Formation energy, by material and method

KC8 (Fddd). Calculations give -0.052 eV/atom with DFT (r2SCAN), -0.045 eV/atom with r2SCAN+rVV10 and -0.147 eV/atom with DFT (PBE). In the lab it is -32.1 kJ/mol, or -0.037 eV/atom (formation enthalpy), -7.8 kcal/mol, or -0.0376 eV/atom (formation enthalpy, 298 K) and -32.5 kJ/mol, or -0.0374 eV/atom (formation enthalpy, from graphite and excess metal).

AuCu3-type USn3. Calculations give -0.152 eV/atom with DFT (PBE) and -0.253 eV/atom with DFT (r2SCAN). Measurements give -96.6 kJ/mol, or -0.25 eV/atom (formation enthalpy, 298 K).

Rb2NbCl6 (Fm-3m). Calculations give -1.68 eV/atom with DFT (PBEsol), -1.854 eV/atom with DFT-LDA and -1.907 eV/atom with DFT (r2SCAN). Experiment gives -1619 kJ/mol, or -1.864 eV/atom (formation enthalpy).

Ca3Si4 (P63/m). Calculations give -0.534 eV/atom with DFT (r2SCAN). Experiment gives -284.2 kJ/mol, or -0.4208 eV/atom (formation enthalpy, powder, 298 K, Knudsen effusion mass spectrometry and microbalance).

AmOCl (P4/nmm). Calculations give -2.801 eV/atom with DFT (PBEsol) and -2.974 eV/atom with DFT (r2SCAN). In the lab it is -227.6 kcal/mol, or -3.29 eV/atom (formation enthalpy, 298 K) and -228 kcal/mol, or -3.3 eV/atom (formation enthalpy, 298 K).

rock-salt PbSe (Fm-3m). Calculations give -0.527 eV/atom with DFT-LDA, -0.607 eV/atom with hybrid DFT (HSE06) and -0.676 eV/atom with DFT (r2SCAN). Measurements give -102.9 kJ/mol, or -0.5332 eV/atom (formation enthalpy, 298 K), -99.5 kJ/mol, or -0.516 eV/atom (formation enthalpy, 298.15 K, recalculated from 473-573 K data, electrochemical cell) and -100 kJ/mol, or -0.5182 eV/atom (formation enthalpy, cubic, 298 K).

La2Zr2O7 (Fd-3m). Calculations give -3.801 eV/atom with DFT (r2SCAN), -3.652 eV/atom with hybrid DFT (HSE06) and -3.495 eV/atom with DFT (PBE). Experiment gives -4102 kJ/mol, or -3.865 eV/atom (formation enthalpy, powder, 298 K, high-temperature oxide melt drop solution calorimetry).

low-temperature phase MnBi (P63/mmc). Calculations give -0.051 eV/atom with r2SCAN+rVV10 and -0.045 eV/atom with DFT (r2SCAN). In the lab it is -20.1 kJ/mol, or -0.104 eV/atom (formation enthalpy, NiAs type, 298 K), -19.7 kJ/mol, or -0.102 eV per atom (formation enthalpy) and -19.61 kJ/mol, or -0.1016 eV/atom (formation enthalpy, powder).

Mn2Hg5 (P4/mbm). Calculations give 0.026 eV/atom with DFT (r2SCAN). Experiment gives -9.19 kJ/mol, or -0.0136 eV/atom (formation enthalpy).

ramsdellite MnO2 (Pnma). Calculations give -1.998 eV/atom with DFT (r2SCAN), -1.681 eV/atom with DFT (PBE) and -1.776 eV/atom with DFT (PBEsol). Experiment gives -520.1 kJ/mol, or -1.797 eV/atom (formation enthalpy, orthorhombic, 298 K).

niccolite (NiAs). Calculations give -0.299 eV/atom with DFT-LDA, -0.334 eV/atom with DFT (PBEsol) and -0.292 eV/atom with DFT (r2SCAN). In the lab it is -73.291 kJ/mol, or -0.37981 eV/atom (formation enthalpy, single crystal, 298.15 K).

ZnFe2O4 (Fd-3m). Calculations give -1.339 eV/atom with DFT (PBEsol). Experiment gives -279.8 kcal/mol, or -1.733 eV/atom (formation enthalpy, 298 K).